We ran HSE06 on AgCuIn$_{2}$Te$_{4}$ (space group #121) (-1% (001) biaxial strain) and found that its calculated minimum direct energy gap is 0.742 eV, its ΔE vs. the undeformed cell is 1.074 meV/atom and its average in-plane stress (σ$_{xx}$ + σ$_{yy}$)/2 (tensile > 0) is -0.541 GPa.
We ran LDA on SrAuIn$_{2}$Ge (space group #107) and found that its cell volume per atom is 23 Å^3/atom.
When La2CuSi (space group Pmmm) is calculated with HSE06, the formation energy per atom is -0.4 eV per atom.
We ran HSE06 on LaAuAl (space group P-62m) (on the lattice of LaNiAl) and found that its calculated E$_{gap}$ is 0.0 eV.
When Mn$_{2}$AlB$_{2}$ MAB phase is calculated with r2SCAN, the maximum distance from B to its first-shell neighbors is 1.741 Å.
When Zn$_{2}$PtO$_{4}$ (space group #65) is calculated with r2SCAN (remark: doubtful), the hole effective mass m$_{h}$* harmonically averaged over directions is 1.018 m₀.
We ran PBEsol on HSE06 bands+SOC on antiperovskite Mg$_{3}$NSb (+0.8% (001) biaxial strain) and found that its one-third of the trace of the electron mobility tensor at 300 K is 415.5 cm2/V·s, its average electron mobility in the strained plane at 300 K is 400.6 cm2/V·s, its out-of-plane electron mobility at 300 K under in-plane strain is 445.4 cm2/V·s, its isotropically averaged hole mobility (T = 300 K) is 228.2 cm2/V·s, its μ$_{p}$ (∥ strained plane, avg., 300 K) is 178.4 cm2/V·s and its μ$_{h}$ (300 K, perpendicular to the strained plane) is 327.8 cm2/V·s.
We ran SCAN+rVV10 on Si$_{2}$Te (space group #63) (at p = 4 GPa) and found that its cell volume per atom is 24 Å^3/atom.
When SiS$_{2}$ (space group #9) is calculated with PBEsol, the cell volume per atom is 23 Å^3/atom. Measurements on SiS2 (I-42d) find a volume of 21.34 Å³/atom (diffraction).
When TiVC2 (space group R3m) is calculated with r2SCAN, the cell volume per atom is 10 Å^3/atom.
We ran HSE06 on NaGaAs (space group #12) (-2% (001) biaxial strain) and found that its cell volume per atom is 23 Å^3/atom.
We ran LDA on NaZnIrH6 (space group F-43m) and found that its calculated minimum direct energy gap is 3.174 eV.